When Mg2Si (Fm-3m) is measured, the volume is 21.22 Å³/atom (diffraction). β-Mg<sub>2</sub>Si was studied in PBE+D3, where its volume equals 20.6 Å^3/atom.
Experimentally, FeF2 (P42/mnm) has a volume of 12.17 Å³/atom (diffraction). Within RPBE, rutile-type FeF<sub>2</sub> is found to have a volume of 13.2 Å^3/atom.
In experiments on TaSi2 (P6422), the volume is 14.47 Å³/atom (diffraction). hexagonal TaSi<sub>2</sub> was studied in DFT (LDA), where its volume equals 14.0 Å^3/atom.
Experiment gives Pb2NbO2(SeO3)2Cl (P21) a volume of 16.40 Å³/atom (293 K, diffraction). Within HSEsol, Pb<sub>2</sub>NbO<sub>2</sub>(SeO<sub>3</sub>)<sub>2</sub>Cl (P2<sub>1</sub>, #4) is found to have a volume of 16.3 Å^3/atom.
LiNO3 (R-3c) was studied in vdW-DF-cx, where its volume equals 9.7 Å^3/atom.
As measured, CrN (Fm-3m) has a volume of 8.92 Å³/atom (diffraction). Within AM05, rock-salt CrN is found to have a volume of 8.4 Å^3/atom.
In the lab, NaB15 (Imma) shows a volume of 7.92 Å³/atom (diffraction). Within hybrid DFT (HSE06), NaB<sub>15</sub> (Imma, #74) is found to have a volume of 7.8 Å^3/atom.
In experiments on IrSb3 (Im-3), the volume is 24.73 Å³/atom (diffraction). skutterudite IrSb<sub>3</sub> was studied in hybrid DFT (HSE06), where its volume equals 24.9 Å^3/atom.
As measured, KCu4AsS4 (P21) has a volume of 19.65 Å³/atom (293 K, diffraction). Within HSEsol, KCu<sub>4</sub>AsS<sub>4</sub> (P2<sub>1</sub>, #4) is found to have a volume of 19.1 Å^3/atom.
When EuBiW2O9 (Pnma) is measured, the volume is 13.99 Å³/atom (293 K, diffraction). Within PBE+D3, EuBiW<sub>2</sub>O<sub>9</sub> (Pnma, #62) is found to have a volume of 14.2 Å^3/atom.
NbCo<sub>3</sub> (P6<sub>3</sub>mc, #186) was studied in vdW-DF-cx, where its volume equals 11.9 Å^3/atom.
In experiments on KCuF3 (I4/mcm), the volume is 13.49 Å³/atom (diffraction). Within rVV10, perovskite KCuF3 (I4/mcm) is found to have a volume of 13.6 Å^3/atom.
In the lab, InBr3 (C2/m) shows a volume of 30.33 Å³/atom (diffraction). Within HSEsol, InBr<sub>3</sub> (C2/m, #12) is found to have a volume of 32.8 Å^3/atom.
Pd<sub>2</sub>In<sub>3</sub> (P-3m1, #164) was studied in DFT-PBEsol, where its volume equals 19.6 Å^3/atom.
defect chalcopyrite ZnGa<sub>2</sub>S<sub>4</sub> (I-4, #82) was studied in r2SCAN0, where its volume equals 20.9 Å^3/atom.
Experimentally, Ca(OH)2 (P-3m1) has a volume of 10.96 Å³/atom (diffraction). portlandite Ca(OH)<sub>2</sub> was studied in r2SCANh, where its volume equals 10.8 Å^3/atom.